Crystal & Symmetry & Case & Theory & Remark & Theoretical E_g [eV] & measured \\
\hline
PbCl2 & Fm-3m & (110) surface, 9.8 Å film & HSE06 hybrid DFT & - & 4.50 & PbCl2 (Pnma): band gap 4.86 eV (probably a direct gap, at an unstated temperature, from optical spectra, on microcrystals embedded in NaCl) \\
monoclinic Al3Ga2InP6 & Cm & - & HSE06 hybrid DFT & - & 2.19 & - \\
LaSe & - & (001) thin film, ≈9 Å thick, La → Gd substitution at the outermost La sites & DFT (PBE) & - & 0.00 & - \\
rhombohedral GeC & R-3m & - & r2SCAN meta-GGA & - & 0.71 & - \\
monoclinic ordered Ga1.5Al0.5NP (010) surface & Cm & 5.3 Å thick & HSE06@PBE & - & 1.91 & - \\
hexagonal AgCd (11-20) surface & P-6m2 & 6.0 Å thick & DFT (PBEsol) & - & 0.00 & bulk AgCd (Pm-3m): band gap 0 eV (metallic, no gap) \\
L10 CuNi (110) surface & - & 10.5 Å thick & r2SCAN meta-GGA & - & 0.00 & - \\
trigonal Sc2Ge2S5 & P-3m1 & 2D slab, 1L & DFT-LDA & - & 0.96 & - \\
trigonal HfSSe & P3m1 & 2D slab, 5-layer & DFT (PBE) & - & 0.49 & - \\
cubic NaKSe (110) surface & F-43m & 10.3 Å thick & HSE06@PBE & - & 2.73 & - \\
tetragonal Na4H3F (110) surface & P4/mmm & 4.8 Å thick & HSE06@PBE & - & 4.14 & - \\
rhombohedral BaCO3 & R3m & - & HSE06@PBE & - & 6.19 & - \\
tetragonal NbTi3 (100) surface & I4/mmm & 3.9 Å thick & DFT (PBEsol) & - & 0.00 & bulk NbTi3 (phase not stated): band gap 0 eV (a metal, no gap) \\
monoclinic ordered In0.25Ga0.5Al0.25Sb0.75As0.25 & Cm & - & r2SCAN meta-GGA & doubtful: the gap is so narrow that the bands may be crossed or inverted & 0.08 & - \\
NbWTi2O8 & Cm & - & PW91 & - & 0.00 & - \\
KCrS2 & R-3m & - & PW91 & - & 1.25 & - \\
monoclinic As2Se3 & C2/m & - & HSE03 & - & 0.81 & As2Se3 (amorphous): optical gap 1.73 eV (optical absorption and reflectivity) \\
rhombohedral SnPbSSe (11-20) surface & R3m & 6.4 Å thick & HSE03 & - & 0.69 & - \\
GaBNP & R3m & - & AM05 & - & 0.59 & - \\
trigonal Mn2SrAs2 (11-20) surface & P-3m1 & 5.9 Å thick & r2SCAN meta-GGA & not the ground state & 0.00 & - \\
W3Te2Se4 & - & 2D slab & HSE06+D3(BJ)-ATM & - & 1.94 & - \\
trigonal VNb3C2 (11-20) surface & P3m1 & 6.2 Å thick & HSE06 hybrid DFT & doubtful: the step to a band edge, which was taken from another method's bands, may not hold here & 0.24 & - \\
hexagonal Ba2H3NSe6 & P-62m & - & HSE06@PBE & - & 0.80 & - \\
monoclinic ZrNa4CO6 & C2 & - & PBE0@PBE & - & 5.79 & - \\
tetragonal RuPbO4 & P-421m & - & DFT (PBEsol) & - & 0.00 & - \\
alpha-MoO3 & Pnma & sheet, 1 layer & HSE06@PBE & - & 3.23 & bulk MoO3 (Pnma): band gap 2.8 eV (powder, diffuse reflectance) \\
rhombohedral GeSb2Te4 & R3m & - & HSE06 hybrid DFT & - & 0.43 & - \\
monoclinic SnZrS4 & P2/m & - & HSE03 & - & 0.26 & - \\
orthorhombic ordered GaAs0.75Sb0.25 & Pmm2 & - & HSE03 & - & 0.75 & GaAs0.75Sb0.25 (alloy, F-43m): band gap 1.08 eV (film, 300 K, photoemission) \\
tetragonal Ga2In2K (100) surface & I4/mmm & 11.5 Å thick & DFT (PBE) & - & 0.00 & - \\
trigonal PbSn2S3 & P-3m1 & - & HSEsol & doubtful: the step to a band edge, which was taken from another method's bands, may not hold here & 0.00 & - \\
cubic diamond (C) & - & (110) slab, 7.5 Å layer with hydrogen surface passivation & HSE06@PBE & - & 2.95 & bulk C (diamond, Fd-3m): band gap 5.48 eV (CVD) \\